{"compound": "monoclinic TiW2CN2", "space_group": "Cm, monoclinic", "method": "r²SCAN", "formation enthalpy [eV/atom]": -0.85}
{"compound": "Y2SeO5", "space_group": "Aem2", "method": "GGA-PBEsol", "remark": "doubtful: it includes the strain energy of another functional's geometry", "formation enthalpy [eV/atom]": -2.55}
{"compound": "orthorhombic SnPtS4", "space_group": "Imma, orthorhombic", "method": "PET-OMAD-S (machine-learned potential)", "formation enthalpy [eV/atom]": -0.45}
{"compound": "tetragonal Cs2O", "space_group": "P4_2/mnm, tetragonal", "method": "r²SCAN", "formation enthalpy [eV/atom]": -1.05, "experiment": "Cs2O (R-3m): formation enthalpy = -345.9 kJ/mol (298 K, thermochemical tables)"}
{"compound": "tetragonal CaNbNO2", "space_group": "P4mm, tetragonal", "method": "GGA-PBEsol", "formation enthalpy [eV/atom]": -2.35}
{"compound": "KNaTa2O6", "space_group": "Fm-3m", "method": "LDA", "formation enthalpy [eV/atom]": -3.08}
{"compound": "tetragonal BaMgTiSe4", "space_group": "P4/nbm, tetragonal", "method": "r2SCAN+SOC", "remark": "doubtful: it includes the strain energy of another functional's geometry", "formation enthalpy [eV/atom]": -1.64}
{"compound": "monoclinic K2PbTiTe4", "space_group": "P2/m, monoclinic", "method": "GGA-PBEsol", "formation enthalpy [eV/atom]": -0.72}
{"compound": "tetragonal ordered ZnS0.75Se0.25", "space_group": "I4/mmm, tetragonal", "method": "LDA", "remark": "doubtful: it includes the strain energy of another functional's geometry", "formation enthalpy [eV/atom]": -0.54}
{"compound": "orthorhombic ordered SnSb0.5As2.5", "space_group": "Fmm2, orthorhombic", "method": "HSE", "formation enthalpy [eV/atom]": 0.02}
{"compound": "Zn2GeSiAs4", "space_group": "I-42m", "method": "PET-OMat-S (machine-learned potential)", "formation enthalpy [eV/atom]": -0.15}
{"compound": "rhombohedral In4Al3P2Sb5", "space_group": "R3m, rhombohedral", "method": "LDA", "remark": "doubtful: it includes the strain energy of another functional's geometry", "formation enthalpy [eV/atom]": -0.11}
{"compound": "LiNbO3-type MgTiO3", "space_group": "R3c", "method": "r²SCAN", "formation enthalpy [eV/atom]": -3.27, "experiment": "MgTiO3 (R-3): formation enthalpy = -1572 kJ/mol (powder, 298 K, quoted from thermochemical tables)"}
{"compound": "trigonal SrMgZn2Ge2", "space_group": "P-3m1, trigonal", "method": "SOGGA", "formation enthalpy [eV/atom]": -0.35}
{"compound": "rhombohedral In5Ga2Sb3As4", "space_group": "R3m, rhombohedral", "method": "LDA", "remark": "doubtful: it includes the strain energy of another functional's geometry", "formation enthalpy [eV/atom]": -0.12}
{"compound": "RbAu3S2", "space_group": "P-3m1", "method": "SevenNet-0 (machine-learned potential)", "formation enthalpy [eV/atom]": -0.47}
{"compound": "BaPb3SbSe2Br", "space_group": "Immm", "method": "HSE", "formation enthalpy [eV/atom]": -0.82}
{"compound": "cubic VMnGa2", "space_group": "F-43m, cubic", "method": "rSCAN", "remark": "doubtful: a missing or small moment may come from starting with too little spin, or none", "formation enthalpy [eV/atom]": 0.08}
{"compound": "CaAlGa3", "space_group": "I-4m2", "method": "HSE", "remark": "doubtful: it includes the strain energy of another functional's geometry", "formation enthalpy [eV/atom]": -0.37}
{"compound": "monoclinic Ba4AsSe2Cl", "space_group": "P2/m, monoclinic", "method": "LDA", "remark": "doubtful: it includes the strain energy of another functional's geometry", "formation enthalpy [eV/atom]": -1.89}
{"compound": "BaAg2O2", "space_group": "I41/amd", "method": "r²SCAN", "formation enthalpy [eV/atom]": -1.28}
{"compound": "rhombohedral NaMg4As3", "space_group": "R-3m, rhombohedral", "method": "mBEEF", "formation enthalpy [eV/atom]": -0.72}
{"compound": "LiPbF3", "space_group": "R3m", "method": "r²SCAN", "formation enthalpy [eV/atom]": -2.83}
{"compound": "tetragonal ScAu2Sb", "space_group": "P4/mmm, tetragonal", "method": "OFR2", "formation enthalpy [eV/atom]": -0.52}
{"compound": "orthorhombic MgSbAs", "space_group": "I2_12_12_1, orthorhombic", "method": "HSE", "formation enthalpy [eV/atom]": -0.34}
{"compound": "trigonal K2SnH6", "space_group": "P-3m1, trigonal", "method": "LDA", "formation enthalpy [eV/atom]": -0.13}
{"compound": "trigonal Hg4Zn2S3Se3", "space_group": "P3m1, trigonal", "method": "HSE", "formation enthalpy [eV/atom]": -0.46}
{"compound": "triclinic Si3GeS4Se4", "space_group": "P1, triclinic", "method": "LDA", "formation enthalpy [eV/atom]": -0.50}
{"compound": "TiMn2Ga", "space_group": "Fm-3m", "method": "r2SCAN+rVV10", "remark": "doubtful", "formation enthalpy [eV/atom]": -0.32}
{"compound": "rhombohedral Cs2Rb2BeP2", "space_group": "R-3m, rhombohedral", "method": "HSE", "formation enthalpy [eV/atom]": -0.39}
{"compound": "monoclinic Cu2ZnGeTeS3", "space_group": "Cm, monoclinic", "method": "HSE", "formation enthalpy [eV/atom]": -0.48}
{"compound": "CdZnSSe", "space_group": "R3m", "method": "r²SCAN", "formation enthalpy [eV/atom]": -0.83}